[HSEsol] SnPbAuI7 in P1: calculated smallest valence-to-conduction band gap at the same k-point = 1.398 eV
[DFT-r2SCAN] rhombohedral CaWO3 in R-3c: average volume per atom = 11.9 A^3/atom
[DFT-r2SCAN] tetragonal Rb2MgGeTe4 in I-42m, -1.6% (100) biaxial strain (remark: doubtful): static k value = 8.5
[PET-MAD-S 1.6 (machine-learned potential)] CdZnSeTe in P3m1, -4.5% biaxial strain in the (0001) plane, other dimensions held: total energy per atom referenced to zero strain = 41.42 meV per atom, direction-averaged in-plane stress σip (positive for tension) = -5.673 GPa
[DFT-HSE06] MgCd4ZnSe6 in P3m1: calculated smallest valence-to-conduction band gap at the same k-point = 1.812 eV
[rVV10] tetragonal FeCo3Ga4 in P4/mmm (remark: doubtful): formation energy per atom = -0.17 eV/atom
[DFT-r2SCAN] Sc3S2 in R-3m: formation energy per atom = -1.72 eV/atom
[AM05] SrCaAu2Zn in Imm2: wavenumber of the lowest-lying optical phonon at the Brillouin zone centre (negative if imaginary) = 54.99 cm⁻¹
[SOGGA11-X] rhombohedral Ba2AgAs in R3m, at the lattice parameters of Ba2AgP: calculated smallest valence-to-conduction band gap at the same k-point = 2.632 eV
[rev-vdW-DF2] CdI2-type SiS2 in P-3m1, under 1.5 GPa: wavenumber of the lowest-lying optical phonon at the Brillouin zone centre (negative if imaginary) = 236.1 cm⁻¹, Tr(κL)/3 at 300 K = 25.50 W/(m·K), phonon thermal conductivity κph in the plane normal to c at 300 K = 35.66 W/(m·K), lattice thermal conductivity parallel to c (300 K) = 5.167 W/(m·K), lattice thermal conductivity (κxx + κyy + κzz)/3 at 300 K with one isotope per element = 25.92 W/(m·K)
[DFT-PBEsol] hexagonal LaN in P63/mmc: formation energy per atom = -1.31 eV/atom [experimental value: LaN (Fm-3m): formation enthalpy = -301.7 kJ/mol (298 K)]
[DFT-PBEsol] rhombohedral TlCd2BO3BrCl in R3: average volume per atom = 25.0 A^3/atom
[HSEsol] Fe2Co3Sn in P-3m1: calculated bandgap energy = 0.00 eV
[WC] AlB2-type TaB2: average volume per atom = 9.1 A^3/atom [experimental value: volume = 8.90 Å³/atom (diffraction)]
[PET-OMat-S (machine-learned potential)] Zr3Sn in Cmcm: average volume per atom = 22.4 A^3/atom [experimental value: Zr3Sn (Pm-3n): volume = 22.31 Å³/atom (diffraction)]
[DFT-HSE06] orthorhombic ordered W0.5Mo0.5Ge2 in Cmmm: calculated bandgap energy = 0.00 eV